## Ti3Co2Si3 (space group P63/mcm)
PBE results
magnetic moment per atom: 0.0 μB/atom

## Fe$_{3}$C (space group #62)
r2SCAN results
magnetic moment per atom: 1.6 μB/atom
observed: saturation moment per atom = 1.2 μB (cementite, 291 K, average per Fe atom at 18 C)

## K$_{2}$CuF$_{4}$ (space group #12), at the lattice parameters of K$_{2}$AgF$_{4}$
PBE results
magnetic moment per atom: 0.1 μB/atom

## Cs$_{2}$KMn$_{2}$O$_{4}$ (space group #63)
PBE+U results
magnetic moment per atom: 0.8 μB/atom

## Na$_{2}$MnZnAs$_{2}$ (space group #115), at the lattice parameters of Na$_{2}$MnZnSb$_{2}$
PBE results
magnetic moment per atom: 0.0 μB/atom

## RhCo$_{3}$ (space group #187)
PBEsol results
magnetic moment per atom: 1.4 μB/atom

## ilmenite TiFeO3 (space group R-3)
WC results
magnetic moment per atom: 0.8 μB/atom

## Ba$_{2}$FeTaO$_{6}$ (space group #123), +3% shear deformation between [001] and [110]
LDA results
magnetic moment per atom: 0.3 μB/atom

## DyBi2O4F (space group P4/mmm)
rSCAN results
magnetic moment per atom: 0.6 μB/atom

## ordered CeTe$_{0.5}$S$_{0.5}$ (space group #123), +1% isotropic strain within the (100) plane
RPBE+D3 results
magnetic moment per atom: 0.4 μB/atom

## CdCrSSe (space group #160)
AM05 results
magnetic moment per atom: 0.0 μB/atom

## Fe$_{2}$Co$_{2}$Ni (space group #12)
r2SCAN results
magnetic moment per atom: 2.0 μB/atom

## Li$_{4}$BiCr$_{3}$O$_{8}$ (space group #166)
PBE+U results
magnetic moment per atom: 0.6 μB/atom

## CdZn3Cr4O12 (space group Im-3)
PBE+U results
magnetic moment per atom: 0.4 μB/atom

## Mn3ZnN (space group Pm-3m), -1% biaxial strain in the (001) plane
PBE results
magnetic moment per atom: 0.8 μB/atom

## GdYN$_{2}$ (space group #187)
revPBE results
magnetic moment per atom: 1.8 μB/atom

## Fe$_{2}$CoNi$_{2}$ (space group #166)
PBEsol results
magnetic moment per atom: 1.5 μB/atom

## tetragonal rutile VO$_{2}$
PBEsol results
magnetic moment per atom: 0.3 μB/atom

## fct FePt
WC results
magnetic moment per atom: 1.6 μB/atom
observed: net moment = 1.7 μB/atom

## FeBi (space group #63)
PBEsol results
remark: not the ground state
magnetic moment per atom: 0.0 μB/atom

## Sr₂RuSnO₆ (space group C2/m, #12)
SCAN results
magnetic moment per atom: 0.2 μB/atom

## Fe$_{3}$PtSeTe$_{3}$ (space group #156)
PBE results
magnetic moment per atom: 0.6 μB/atom

## Sc$_{3}$V$_{3}$Tl$_{2}$C$_{2}$ (space group #115), -0.5% isotropic strain within the (110) plane
LDA results
magnetic moment per atom: 0.3 μB/atom

## Al$_{5}$Co$_{2}$MnPtAu (space group #6)
PBE results
magnetic moment per atom: 0.1 μB/atom

## MnFe$_{4}$ (space group #139), -1% isotropic strain within the (001) plane
PBE results
remark: doubtful
magnetic moment per atom: 1.3 μB/atom

## MnCoAs (space group P4/nmm), +1% biaxial strain in the (001) plane
PBEsol results
magnetic moment per atom: 1.0 μB/atom

## NiVFeO$_{4}$ (space group #9)
r2SCAN results
magnetic moment per atom: 0.0 μB/atom
observed: NiVFeO4 (spinel, Fd-3m): saturation moment per atom = 0.1 μB (0 K)

## MnCu$_{3}$ (space group #65)
LDA results
remark: not the ground state
magnetic moment per atom: 0.9 μB/atom

## Sr$_{2}$Y$_{2}$Fe$_{4}$O$_{11}$ (space group #65)
r2SCAN results
magnetic moment per atom: 0.0 μB/atom

## SnReTe$_{4}$ (space group #187), under 3 GPa pressure
rVV10 results
magnetic moment per atom: 0.0 μB/atom

## L10 NiFe (space group P4/mmm)
PW91 results
magnetic moment per atom: 1.6 μB/atom
observed: Fe0.5Ni0.5 (alloy, Fm-3m): saturation moment per atom = 1.69 μB (experimental value quoted from Swartzendruber et al.)

## NaCrO$_{2}$ (space group #12)
HSE06 results
magnetic moment per atom: 0.0 μB/atom